Cu2ZnSiS4 (Pc) by AM05 => theoretical band gap Eg 1.73 eV [experiment: Cu2ZnSiS4 (β): band gap = 3.2 eV (approximate value)]
Ga2In2S5Se (C2), -4.5% uniaxial strain along [100], other dimensions held by hybrid DFT (HSE06) => theoretical band gap Eg 1.31 eV
SnIn2MgN4 (I-42m), on the lattice of MgGa2SnN4 by GW (G0W0@r2SCAN) => theoretical band gap Eg 1.91 eV
BiNaK2 (F-43m), on the lattice of K2NaSb by hybrid DFT (HSE06) => theoretical band gap Eg 0.70 eV
antifluorite lithium telluride, -1.5% biaxial strain in the (001) plane by PBEsol+D3(BJ) => theoretical band gap Eg 2.16 eV
Pb5S4Se (I4/mmm) by HISS => theoretical band gap Eg 0.91 eV
Fe2KIO6 (R3) by vdW-DF2 => theoretical band gap Eg 1.18 eV
BiBaBS4 (C2/m) by hybrid DFT (HSE06) => theoretical band gap Eg 2.80 eV [experiment: band gap = 2.34 eV (experimental value quoted from Geng et al.)]
Cd2SeS (P-4m2), 2 + 2 superlattice by hybrid DFT (HSE06) => theoretical band gap Eg 1.74 eV
Y2Ga2AlN5 (R3m) by hybrid DFT (HSE06) => theoretical band gap Eg 2.63 eV
Y2Ba2O5 (C2/m), -1.5% uniaxial strain along [100] by ωB97X => theoretical band gap Eg 9.19 eV
Ca6SnS8 (Fm-3m) by DD-RSH-CAM => theoretical band gap Eg 2.98 eV